According to GGA-PBEsol, the orthorhombic Sr2Pb (010) surface (Pnma) (10.9 Å film) has a surface energy of 0.6 J/m2.

According to PET-MAD-S 1.6 (machine-learned potential), the neutral Zr self-interstitial (Zr_{i}) in hexagonal Zr6FeSn2 (P-62m) (27-atom cell, from the pure elements) has a defect formation energy of 3.6 eV.

According to optB88-vdW, a neutral vanadium monovacancy (v_{V}) (site 2 of 7) in orthorhombic V13Pd3 (Amm2) (32-atom cell) has a density of states within about 0.4 eV of the Fermi level of 1.091 states/eV per atom.

According to vdW-DF-C09, a neutral Ca interstitial in Ca4RhAg3 (R-3m) (32-atom cell) has a density of states within about 0.4 eV of the Fermi level of 0.522 states/eV per atom.

According to r2SCAN meta-GGA, the tetragonal ordered Hf0.8Ti0.2C (100) surface (I4/m) (10.8 Å film) has a surface energy of 2.6 J/m2.

According to PET-OMat-S (machine-learned potential), SrScPt2Ga2 (P-3m1) has a volume of 21 Å³/atom.

According to N12, a Mo-for-Ru substitution (Mo_{Ru}) (next to 4 Al and 4 Ti) in tetragonal Ti2Ru3IrAl2 (P4/mmm) (1 in 12) (remark: doubtful: it includes the strain energy of another functional's geometry) has a substitution energy of 2.1 eV.

According to GGA-PBEsol, the orthorhombic BeZnTe2 (010) surface (Pna21) (4.1 Å film) has an electron affinity of 3.1 eV.

According to GGA-PBEsol, the tetragonal TiPtAu (110) surface (I4mm) (11.8 Å film) has a density of states within about 0.2 eV of the Fermi level of 0.556 states/eV per atom.

According to GGA-PBEsol, a Pb-for-Ge substitution (Pb_{Ge}) (6-fold site) in tetragonal EuCoGe3 (I4mm) (1 in 15) has a substitution energy of 1.2 eV.

At the PBEsol+D3(BJ) level, a neutral Se monovacancy (V_{Se}) in tetragonal GeSe2 (I-42d) (30-atom cell) shows a calculated widest gap near the Fermi level of 1.177 eV and a calculated gap between filled and empty levels of 1.177 eV. Experiment gives undoped GeSe2 (amorphous) an optical gap of 2.2 eV (optical absorption).

According to MACE-MPA-0+D3(BJ) (machine-learned potential), a Sb-for-Bi substitution (Sb_{Bi}) in triclinic SrBiNO5 (P1) (1 in 4) has a substitution energy of -0.4 eV.

According to HSE06 hybrid DFT, the orthorhombic Ca6PdAu5 (010) surface (Cmmm) (7.5 Å film) (remark: doubtful: it includes the strain energy of another functional's geometry) has a surface energy of 0.6 J/m2.

At the GGA-PBEsol level, a neutral Ru monovacancy (V_{Ru}) in rhombohedral Ti5Ru2C3 (R-3m) (40-atom cell, from the pure elements) shows a defect formation energy of 1.9 eV.

At the HSE06 hybrid DFT level, the tetragonal HfTaAg (110) surface (P4/nmm) (14.4 Å film) (remark: doubtful: it includes the strain energy of another functional's geometry) shows a surface energy of 1.9 J/m2.

At the GGA-PBEsol level, the (11-20) surface of HfNb2WN4 (P-6m2) (5.9 Å film) shows a surface energy of 2.4 J/m2.

At the r2SCAN meta-GGA level, the cubic YGaF6 (001) surface (Fm-3m) (4.1 Å film) shows a surface energy of 0.8 J/m2.

According to HSE06 hybrid DFT, MgZnGeO4 (Imma) (remark: doubtful) has a hole mass (harmonic mean over directions) of 1.340 m_e.

At the SevenNet-l3i5 (machine-learned potential) level, orthorhombic CdAs2 (Pna21) shows an energy of formation of -0.1 eV/atom. When CdAs2 (I4122) is measured, the formation enthalpy is -23.4 kJ/mol (emf of a molten-salt cell).

According to GGA-PBEsol, Ti5VAg8 (Cmmm) (remark: not the ground state) has a volume of 16 Å³/atom.

According to GGA-PBEsol, cubic CrRuIrGa (F-43m) (remark: not the ground state) has an elastic Debye temperature of 430.4 K.

At the r2SCAN meta-GGA level, the orthorhombic SmSeO3Cl (010) surface (Pnma) (7.1 Å film) shows an ionization energy of 7.3 eV.

At the PET-OMat-S (machine-learned potential) level, a P-for-As substitution (P_{As}) in SC16 GaAs (Pa-3) (1 in 16) shows a substitution energy of -0.1 eV.

According to HSE06 hybrid DFT, a Cd-for-Zn substitution (Cd_{Zn}) in a sheet of SnZnSSe (1 in 9) (remark: doubtful) has an electron affinity of 3.7 eV.

At the r2SCAN meta-GGA level, a neutral W monovacancy (V_{W}) (site 1 of 2) in trigonal TiWN2 (P3m1) (32-atom cell) shows a mean outward shift of the defect site's first shell of neighbours of -0.087 Å and a largest shift of a host atom of 0.363 Å.

At the r2SCAN meta-GGA level, tetragonal Zr2Zn3 (P4/mbm) shows a lattice constant a of 6.516 Å, a lattice constant c of 4.186 Å, a density of 7.074 g/cm³, a mean distance to the nearest neighbour of 2.598 Å and a shortest distance between two atoms of 2.461 Å.

At the r²SCAN+SOC level, a neutral Pt-on-Si antisite (site 1 of 3) in Y2PtNi3Si4 (P-4m2) (30-atom cell, from the pure elements) (remark: doubtful: it includes the strain energy of another functional's geometry) shows a defect formation energy of 0.8 eV.

At the TM level, orthorhombic AlInGe2O7 (Imma) shows an energy of formation of -1.9 eV/atom.

At the MACE-MPA-0 (machine-learned potential) level, monoclinic Ca3Ni2Sn4 (C2/m) shows a shear modulus (Hill average) of 19.87 GPa, a Young's modulus (Hill average) of 52.03 GPa, a Poisson's ratio (Hill average) of 0.309, a longitudinal speed of sound in a polycrystal of 3.639 km/s, a transverse speed of sound in a polycrystal of 1.912 km/s and an elastic Debye temperature of 220.1 K.

According to HSE06 hybrid DFT, orthorhombic MgHfN2 (Fdd2) has a median energy of the optical transitions of 7.900 eV.

At the r2SCAN meta-GGA level, hexagonal Mg3Hf3Zr (P63/m) shows a lattice constant a of 8.488 Å, a lattice constant c of 4.967 Å, a density of 7.496 g/cm³, a mean distance to the nearest neighbour of 3.089 Å and a shortest distance between two atoms of 3.082 Å.

At the HSE12s level, a substitutional vanadium dopant in fcc Cu (12.5% V) shows a density of states within about 0.4 eV of the Fermi level of 0.275 states/eV per atom, a spin polarisation near the Fermi level of -10.28 %, a net spin moment of the cell of 2.898 μB and a largest spin moment on one atom of 2.529 μB.